Computed values

crystal & space group & case & theory & result & experiment \\
\hline
wurtzite ZnO & P63mc & (10-10) surface, 5.6 Å film & PBE & EA 4.20 eV & electron affinity = 4.6 eV ((10-10) face) \\
Pt(001) & Fm$\bar{3}$m, no. 225 & 11.7 Å slab & PBEsol & mean density of states in a window of roughly ±0.2 eV centred on E$_F$ 1.806 states/eV per atom & - \\
Pt$_2$VSi$_3$ & Pmc2$_1$, no. 26 & neutral Vac$_{\mathrm{Pt}}$ center (next to 2 Pt, 5 Si and 3 V), cell size N$_{atoms}$ = 24 & PBE & mean density of states in a window of roughly ±0.4 eV centred on E$_F$ 0.376 states/eV per atom & - \\
LuNi2B2C & I4/mmm & - & LDA & a-axis lattice constant 3.402 Å; c-axis lattice parameter 10.38 Å & a = 3.472 Å (298 K) \\